Lattice constant c: calculated and measured

NaMo6Se8 (R-3): calculated: DFT (r2SCAN) 11.81 Å; DFT-PBEsol 11.72 Å | experiment: 11.716 Å (300 K, diffraction)
YNi2Al3 (P6/mmm): calculated: DFT-PBE 4.063 Å; DFT (r2SCAN) 4.04 Å; DFT-PBEsol 4.034 Å | experiment: 4.07 Å (HoNi2.6Ga2.4 type)
TlInSe2 (I4/mcm): calculated: DFT (LDA) 6.711 Å | experiment: 6.847 Å; 6.844 Å (TlSe type, 298 K, X-ray powder diffraction); 6.833 Å (diffraction)
CaSO4 (P6422): calculated: hybrid DFT (HSE06) 6.313 Å; DFT (r2SCAN) 6.28 Å | experiment: 6.34 Å (γ (soluble anhydrite)); 6.303 Å (γ (soluble anhydrite), neutron powder diffraction)